According to DFT (PBE), monoclinic silver orthovanadate (+3% biaxial strain in the (001) plane) has a V/N of 15.4 Å3/atom. As measured, unstrained Ag3VO4 (C2/c) has a volume of 14.55 Å³/atom (153 K, diffraction).
According to r2SCAN+rVV10, TaSi2C3 (P3m1) has an enthalpy of formation of 0.46 eV atom⁻¹.
At the PBE+D3 level, CuSe (P4/nmm) shows a D(E) averaged from about 0.2 eV below to about 0.2 eV above E_F of 0.698 states/eV per atom.
At the DFT (LDA) level, orthorhombic AuAgS (Cmcm) shows a softest optical mode frequency at q = 0 (negative if unstable) of 26.21 cm^-1.
According to DFT (r2SCAN), tetragonal AlGaP2 (P-4m2) has a G_VRH of 54.38 GPa, a modulus of elasticity (Hill average) of 135.6 GPa, an elastic tensor component C11 of 171.7 GPa, an elastic tensor component C12 of 31.88 GPa and an elastic tensor component C13 of 63.91 GPa.
According to DFT (PBEsol), monoclinic Ga2InN3 (Cm) (-3% uniaxial strain along [010]) has a unit-cell edge length a of 14.58 angstrom, a unit cell dimension b of 3.183 angstrom, a c lattice constant of 6.600 angstrom, a volumetric mass density of 6.592 g/cm3, an avg. NN distance r_NN of 1.971 angstrom and a min. In–1NN distance of 2.111 angstrom.
According to DFT (PBE), hexagonal CoMnSSe (P-6m2) (remark: doubtful) has a net magnetic moment μ of 0.84 Bohr magnetons per atom.
At the DFT (PBEsol) level, CaGe2 (P63mc) (+3% biaxial strain in the (0001) plane) shows an ε_⊥ (normal to the (0001) plane) of -2.102 %.
According to PBE+rVV10L, cubic Co7Hf4Ge6 (Im-3m) has a D(E) averaged from about 0.4 eV below to about 0.4 eV above E_F of 0.491 states/eV per atom.
At the DFT (LDA) level, rhombohedral NbTaK2O6 (R3m) (-1.5% biaxial strain in the (0001) plane) (remark: doubtful) shows a theoretical VBM–CBM gap of 2.07 eV. As measured, unstrained KTa0.5Nb0.5O3 (alloy) has a band gap of 3.6 eV.
According to vdW-DF2, hexagonal YSi2 (yttrium disilicide) (P6/mmm) has a theoretical VBM–CBM gap of 0.00 eV. Measurements on YSi2 (phase not stated) find a band gap of 0 eV (metallic, no gap).
According to SevenNet-l3i5 (machine-learned potential), cubic CrLiKCl6 (F-43m) has a softest optical mode frequency at q = 0 (negative if unstable) of -193.4 cm^-1.
According to DFT (PBE), K2Na3Ag3Se4 (Cm) (+1% biaxial strain in the (001) plane) has an elastic strain energy of 0.678 meV atom⁻¹ and a ⟨σ_∥⟩ (tension positive) of 0.430 GPa.
According to r2SCAN+D3(BJ), tetragonal SnCuO2 (P4mm) (at 2 GPa) has a theoretical VBM–CBM gap of 0.00 eV.
According to PET-OMat-S (machine-learned potential), orthorhombic ZrHf3N2 (Amm2) (remark: without LO-TO splitting) has a highest Γ-point phonon frequency of 508 cm^-1.
According to PET-MAD-S 1.6 (machine-learned potential), monoclinic Mo3Hf3CN5 (P2/m) (remark: without LO-TO splitting) has a highest Γ-point phonon frequency of 703 cm^-1.
According to MACE-MPA-0 (machine-learned potential), cubic Co3Fe (Pm-3m) has an enthalpy of formation of 0.03 eV atom⁻¹.
At the DFT (PBEsol) level, C14 Laves phase Fe2Ti (P63/mmc) shows a D(E) averaged from about 0.4 eV below to about 0.4 eV above E_F of 1.308 states/eV per atom, a spin polarization near E_F of -10.09 % and a max. atomic spin moment m_s of 0.909 Bohr magnetons. In the lab, it shows an ordered moment of 1.4 μB (for Fe, the largest, on the 6h site, at 4 K).
At the HSEsol level, spinel nickel thioindate shows a max. atomic spin moment m_s of 1.323 Bohr magnetons.
According to WC, tetragonal LaSbTe (P4/nmm) (remark: doubtful) has a D(E) averaged from about 0.2 eV below to about 0.2 eV above E_F of 0.224 states/eV per atom.
According to RPBE, AlAs (aluminium arsenide) (+4.5% shear strain between [110] and [001]) has an elastic strain energy of 7.623 meV atom⁻¹ and a shear stress of 2.249 GPa.
According to DFT (r2SCAN), triclinic SnSi2GeO8 (P1) has a unit-cell edge length a of 5.005 angstrom, a unit cell dimension b of 5.021 angstrom, a c lattice constant of 7.236 angstrom, a volumetric mass density of 3.429 g/cm3, an avg. NN distance r_NN of 1.675 angstrom and a min. Sn–1NN distance of 1.934 angstrom.
At the PET-OMat-S (machine-learned potential) level, Hg2SeTe (R3m) shows a V/N of 33.9 Å3/atom.
At the DFT (PBE) level, Pb2ZrTiO6 (I4mm) (-0.8% biaxial strain in the (001) plane) shows a V/N of 13.9 Å3/atom.
At the rVV10 level, monoclinic Mo4SSe4Te3 (Pm) shows a harmonic mean of the directional hole effective masses of 1.155 m_e.
At the DFT (PBE) level, cubic Al4Mn4Sr3 (I-43m) shows a net magnetic moment μ of 0.93 Bohr magnetons per atom.
At the SevenNet-l3i5 (machine-learned potential) level, tetragonal Mg4CBr4 (I4/mmm) (at 3 GPa) shows a V/N of 19.4 Å3/atom.
According to DFT (PBEsol), rhombohedral Ti5CN4 (R-3m) (-2% biaxial strain in the (11-20) plane) has a unit-cell edge length a of 2.951 angstrom, a c lattice constant of 35.88 angstrom, a volumetric mass density of 5.567 g/cm3, an avg. NN distance r_NN of 2.066 angstrom, a min. C–1NN distance of 2.075 angstrom and a maximum distance from C to its first-shell neighbors of 2.105 angstrom.
At the optB88-vdW level, BaPbSn2O6 (Amm2) (+1% biaxial strain in the (001) plane) shows a V/N of 14.9 Å3/atom.
At the rev-vdW-DF2 level, trigonal Ge2As2Te5 (P-3m1) (-3% biaxial strain in the (0001) plane, other dimensions held) shows an elastic strain energy of 20.10 meV atom⁻¹ and a ⟨σ_∥⟩ (tension positive) of -4.007 GPa.
At the LAK level, hexagonal GaPtY (P-62m) (remark: doubtful: it includes the strain energy of another functional's geometry) shows an enthalpy of formation of -1.16 eV atom⁻¹.
According to HSE06@PBE, GaAl3O6 (R-3) (+1% biaxial strain in the (0001) plane) has a theoretical VBM–CBM gap of 6.33 eV. Experimentally, GaAl3O6 (alloy, R-3c) has a band gap of 7.88 eV (film, XPS energy-loss onset).